With DFT-r2SCAN, we obtain for Ti2TaSn2C2 in R-3m a mass density of 8.47 g/cm³, a cohesive energy of 6.21 eV per atom and a density of states at the Fermi level of 0.325 per eV per atom.
Calculations on BiNbO4 in C2/c with DFT-r2SCAN yield a volume of 13.2 Å³/atom. Measurements on BiNbO4 (P-1) find a volume of 13.55 Å³/atom (diffraction).
Calculations on the (010) face of RbInW2O8 in C2/c with DFT-r2SCAN yield a semilocal ionisation potential IP = E_vac − EV of 7.36 eV and a semilocal electron affinity χ = E_vac − EC of 3.76 eV.
Calculations on Na8Ta9N18 in P-31m with DFT-r2SCAN yield a volume of 12.3 Å³/atom.
Calculations on CsTa14W2Si16N40 in C2 with DFT-r2SCAN yield a heat of formation of -1.23 eV per atom.
With r2SCAN+rVV10, we obtain for SrCuSbSeS2 in Pmn21 a heat of formation of -1.03 eV per atom.
With PET-MAD, on structures that it relaxed and DFT didn't, we obtain for the (01-18) surface of Ca16Bi12Sc15NbS20 in R3m (remark: on the Ca3Bi2Sc2S4 side of (01−18), next to Bi and Sc) a dissociative adsorption barrier of gas-phase H2 (MLIP, on MLIP-relaxed structures) of 1.45 eV, a ΔE‡(H2* dissociation, MLIP//MLIP) of 1.67 eV, a transition-state energy ETS for dissociative adsorption of H2 (ML force field for both relaxation and energies) of 1.45 eV and a dissociative adsorption energy of H2 with fragments on neighboring sites, relaxed and evaluated with a machine-learned potential of 1.27 eV.
Calculations on Zn7In2Te9 in R3m with DFT-r2SCAN yield a volume of 29.2 Å³/atom.
Calculations on LaYB2O6 in P-1 with an estimate of Ce³⁺'s light (PBEsol ΔSCF and a learned potential's force constants, scaled to measurement) yield an estimated Eem (Ce³⁺, 5d→4f) of 3.31 eV.
Calculations on La7O7(O3)(O2)3 in Cm with DFT-r2SCAN yield a heat of formation of -2.81 eV per atom.
With DFT-r2SCAN, we obtain for the (0001) face of RbNa2Pd3P2 in R-3m an adsorption energy of intact H2S (r²SCAN) of -0.55 eV.
Calculations on Cr2ZrN4 in Pbcn with DFT-r2SCAN yield a mass density of 6.07 g/cm³, an energy above the convex hull of competing phases of 184 meV/atom and a cohesive energy of 5.46 eV per atom.
With DFT-r2SCAN, we obtain for BaMg2(AsO4)2 in R-3 a heat of formation of -2.35 eV per atom.
With DFT-r2SCAN, we obtain for Zr32O9N27 in P31m a calculated E_gap of 0.00 eV.
With r2SCAN+rVV10, we obtain for AsON in I212121 a calculated smallest direct gap of 3.66 eV.
With DFT-r2SCAN, we obtain for TiCoGe in P-62m a heat of formation of -0.57 eV per atom.